{"compound": "C1 Cr1 Ta1 W1", "space_group": "P-3m1", "method": "PET-OMat-S (machine-learned potential)", "volume [Å³ per atom]": 13.4}
{"compound": "rock-salt titanium monocarbide", "system": "-2% axial strain in the [001] direction", "method": "MEAM (force field)", "energy relative to the unstrained cell [meV/atom]": 6.977, "uniaxial stress, positive in tension [GPa]": -10.58}
{"compound": "Co2 Mn1 Pt1", "space_group": "Pmm2", "method": "DFT (PBE)", "volume [Å³ per atom]": 12.8}
{"compound": "Al2 Cu1 Ti2", "space_group": "R3m", "method": "PET-OMat-S (machine-learned potential)", "bulk modulus [GPa]": 99}
{"compound": "CsCl-type MnHg", "system": "(111) biaxial strain, ε = +3%", "method": "DFT-LDA", "density of states within about 0.4 eV of the Fermi level [states/eV per atom]": 0.650, "largest spin moment on one atom [μB]": 3.399, "energy relative to the unstrained cell [meV/atom]": 20.73, "mean in-plane stress, positive in tension [GPa]": 6.722, "measured": "unstrained MnHg (Pm-3m): ordered moment 3.7 μB (powder, for Mn, neutron diffraction)"}
{"compound": "ferrite (elemental iron)", "method": "SevenNet-l3i5 (machine-learned potential)", "bulk modulus [GPa]": 103, "measured": "bulk modulus 168 GPa"}
{"compound": "1T-hafnium disulphide", "space_group": "P-3m1", "system": "(0001) biaxial strain, ε = +3%", "method": "PET-OMAD-S+D3(BJ) (machine-learned potential)", "volume [Å³ per atom]": 21.1}
{"compound": "B1 rubidium bromide", "method": "DFT (PBE)", "mean electronic relative permittivity": 2.460, "long-wavelength refractive index (mean over directions)": 1.569, "birefringence (extraordinary less ordinary index)": 0.000, "measured": "electronic permittivity 2.36 (low temperature), refractive index 1.553 (powder, at 589 nm, grain immersion in white light)"}
{"compound": "Al1 B1 Sb2", "space_group": "R3m", "system": "(0001) biaxial strain, ε = +2.25%", "method": "r2SCAN meta-GGA", "remark": "doubtful: the average over energy may be far from the value at the Fermi level itself, and can even change the other way", "density of states within about 0.2 eV of the Fermi level [states/eV per atom]": 0.025}
{"compound": "Cs2 Ge1 I6 Pb1", "space_group": "Fm-3m", "system": "(001) biaxial strain, ε = +1%", "method": "DFT (PBEsol)", "hole mass (harmonic mean over directions) [m_e]": 0.080, "energy relative to the unstrained cell [meV/atom]": 1.345, "mean in-plane stress, positive in tension [GPa]": 0.476}
{"compound": "gold", "method": "LAK", "bulk modulus [GPa]": 101, "measured": "bulk modulus 180 GPa (fcc)"}
{"compound": "Al4 As7 Ga3", "space_group": "R3m", "system": "strained +2.25% in shear between [1-100] and [0001]", "method": "DFT (PBE)", "hole mass (harmonic mean over directions) [m_e]": 0.156, "energy relative to the unstrained cell [meV/atom]": 1.352, "shear stress [GPa]": 0.819}
{"compound": "Bi1 Ge2 S8 Sb3", "space_group": "C222", "method": "PET-MAD-S 1.6 (machine-learned potential)", "volume [Å³ per atom]": 23.7}
{"compound": "Ga2TeSe", "space_group": "R3m", "method": "r²SCAN+D3(BJ)", "elastic constant C13 [GPa]": 9.52, "elastic constant C33 [GPa]": 29.56, "elastic constant C44 [GPa]": 9.53, "Poisson's ratio (Hill average)": 0.231}
{"compound": "half-Heusler yttrium palladium bismuthide", "space_group": "F-43m", "method": "r2SCAN meta-GGA", "shear modulus (Hill average) [GPa]": 41.51, "Young's modulus (Hill average) [GPa]": 107.2, "elastic constant C11 [GPa]": 137.4, "elastic constant C12 [GPa]": 59.92, "elastic constant C44 [GPa]": 43.46, "Poisson's ratio (Hill average)": 0.292}
{"compound": "Al1 Ga2 In1 P4", "space_group": "Pm", "system": "+1% axial strain in the [001] direction", "method": "GFN1-xTB (tight binding)", "volume [Å³ per atom]": 23.0}
{"compound": "Na2 Nb1 O6 Ta1", "space_group": "R-3", "method": "MACE-MPA-0+D3(BJ) (machine-learned potential)", "formation energy [eV per atom]": -2.74}
{"compound": "Al1 Ga1 In1 Sb3", "space_group": "P3m1", "method": "DFT (PBE)", "shear modulus (Hill average) [GPa]": 23.72, "Young's modulus (Hill average) [GPa]": 60.00, "elastic constant C11 [GPa]": 77.10, "elastic constant C12 [GPa]": 27.01, "elastic constant C13 [GPa]": 22.84, "elastic constant C33 [GPa]": 83.48}
{"compound": "Re2 S1 Se7 W2", "space_group": "P3m1", "method": "r²SCAN+D3(BJ)", "density of states within about 0.4 eV of the Fermi level [states/eV per atom]": 0.512}
{"compound": "rutile hafnium dioxide", "space_group": "P4_2/mnm", "method": "DFT (PBE)", "shear modulus (Hill average) [GPa]": 100.9, "Young's modulus (Hill average) [GPa]": 260.4, "elastic constant C11 [GPa]": 260.9, "elastic constant C12 [GPa]": 179.1, "elastic constant C13 [GPa]": 139.8, "measured": "HfO2 (P21/c): shear modulus 109.2 GPa (powder, sonic resonance at room temperature); HfO2 (monoclinic, P21/c): Young's modulus 240 GPa (298 K)"}
{"compound": "HfZr3TiN5", "space_group": "Cm", "method": "DFT (PBEsol)", "volume [Å³ per atom]": 11.3}
{"compound": "wurtzite BP", "space_group": "P63mc", "system": "+0.5% biaxial strain in the (0001) plane", "method": "DFT (PBE)", "remark": "without LO-TO splitting", "highest zone-center phonon frequency [cm⁻¹]": 788, "measured": "unstrained BP (zinc blende, F-43m): highest zone-centre phonon 794 cm⁻¹ (300 K, Raman scattering)"}
{"compound": "Cu3 Ir3 V2", "space_group": "P-4m2", "system": "external pressure of 15 GPa", "method": "DFT (PBEsol)", "volume [Å³ per atom]": 12.2}
{"compound": "weberite Na2CoFeF7", "space_group": "Imma", "method": "PBE+U", "volume [Å³ per atom]": 13.3, "measured": "Na2CoFeF7 (C2/c): volume 12.75 Å³/atom (293 K, diffraction)"}